First-principles data

Crystal; Symmetry; Case; Functional; Remark; Result; measured
α-GeS; -; -; r2SCAN+rVV10; -; mean atomic volume 21 Å³ per atom; volume 20.54 Å³/atom (diffraction)
AgIn2LaZn; I4mm; -; SevenNet-0 (machine-learned potential); -; E_form -0.4 eV atom⁻¹; -
Ca2InNPt; P4/mmm; -; PBEsol+SOC; -; N(E) within ~0.2 eV of EF 0.661 states/eV per atom; -
N8Si5Zr; R-3m; -; DFT (PBEsol); -; bulk modulus K 260 GPa; -
SeSnTe3Zn3; R3m; -; DFT (PBEsol); -; calculated E_gap 0.0 eV; -
F6Li2Ti; P-31m; -; G0W0+BSE; -; "lowest direct exciton binding energy 3.309 eV; energy of the first bright exciton 7.013 eV; BSE refractive index at 589 nm 1.552"; -
Ga4HgP4Se; R3m; (0001) plane strained biaxially by -0.75%; r2SCAN meta-GGA; -; "strain energy 1.282 meV per atom; avg. in-plane stress (+ = tension) -1.291 GPa"; -
CCuNSe; R3m; in the unit cell of CuCNS; evGW0@r2SCAN; -; calculated minimum direct band gap 3.151 eV; -
Al7N4Sb3; R3m; -; r2SCAN meta-GGA; -; lowest optical-branch frequency at the BZ center (negative for an imaginary mode) -32.18 cm^-1; -
Br3ClCuRb2; Amm2; -; r2SCAN+rVV10; not the ground state; magnetization M 0.1 μ_B/atom; -
Nb2CuC; R-3m; -; DFT (PBEsol); -; bulk modulus K 189 GPa; -
CaCdH2O2F2; Pm; -; HSE06 hybrid DFT; -; calculated E_gap 5.0 eV; -